Computed values

Task: estimate the BLYP result for TaNbO5 (Pm).
Answer: volume 14.5 Å³/atom

Q: What does hybrid DFT (HSE06) give for K2NiF4-type Ca2GeO4 (I4/mmm)?
A: The volume is 11.7 Å³/atom.
In the lab, Ca2GeO4 (Pnma) shows a volume of 14.46 Å³/atom (295 K, diffraction).